DFT results

[GGA-PBEsol] HfThSi₂O₈ (space group I4̄m2), (1 0 0) surface plane, 10.3 Å film: ionization potential = 7.05 eV
[PBEsol+D3(BJ)] InGa3Se4 (space group P21/m), sheet, 1 layer (remark: doubtful): ionization potential = 5.59 eV
[vdW-DF] Li5CuCl6 (space group P3m1), neutral Li vacancy (site 3 of 5), 36-atom cell: theoretical maximum gap around the Fermi energy = 3.179 eV, theoretical occupied-unoccupied gap = 0.000 eV
[PET-OMAD-S (machine-learned potential)] Sr (space group Im-3m): incompressibility = 12 GPa; vs observed: Sr (Fm-3m): bulk modulus = 12 GPa
[GGA-PBE] ordered In₀.₅Ga₀.₂₅Al₀.₂₅N (space group Pm): crystallographic density D_x = 5.893 g cm⁻³, mean distance to the closest neighbouring atom = 1.992 Å, cell parameter a = 5.475 Å, unit-cell parameter b = 3.352 Å, c-axis lattice parameter = 5.871 Å, β (conventional cell) = 90.08 degrees
[SevenNet-0 (machine-learned potential)] O3-NaTiO₂, (112̄0) surface plane, 9.0 Å film: γ_surf = 0.74 J m⁻²
[HSE03] Bi₂InSbTe₆, isolated sheet (remark: doubtful): E_vac − E_CBM = 4.44 eV
[r2SCAN+D3(BJ)+SOC] In₃Sn (space group Cm), (0 1 0) surface plane, 5.5 Å film (remark: doubtful: it includes the strain energy of another functional's geometry): γ_surf = 0.48 J m⁻²
[PBE0@PBE] ordered Cd₀.₅Zn₀.₅S₀.₅Se₀.₅ (space group P3m1), (112̄0) surface plane, 4.1 Å film: theoretical energy band gap = 4.17 eV; vs observed: Cd0.5Zn0.5S0.5Se0.5 (wurtzite, P63mc): band gap = 2.43 eV (film, 300 K, optical transmission)
[GGA-PBEsol] ordered Rb₀.₅K₀.₅Ba₃ (space group P6̄m2), neutral Ba vacancy (VBa) (site 2 of 2), 24-atom cell, from the pure elements: ΔE_f = 0.80 eV
[vdW-DF-cx] Ni₂InBi (space group Pmn2₁), (1 0 0) surface plane, 6.1 Å film: work function φ = 4.23 eV
[GGA-PBE] FeMoSi₂ (space group P2₁) (remark: doubtful: it includes the strain energy of another functional's geometry): ΔH_f = -0.31 eV per atom